Computed values

Experimentally, TaVO5 (Pnma) has a volume of 16.19 Å³/atom (diffraction).
Task: estimate the DFT-r2SCAN result for TaVO5 (Pnma).
Answer: atomic volume 16 Å^3/atom

Measurements on SnS (Pnma) find a volume of 24.31 Å³/atom (diffraction).
Q: What does r2SCAN+rVV10 give for SnS (P4/nmm)?
A: The atomic volume is 26 Å^3/atom.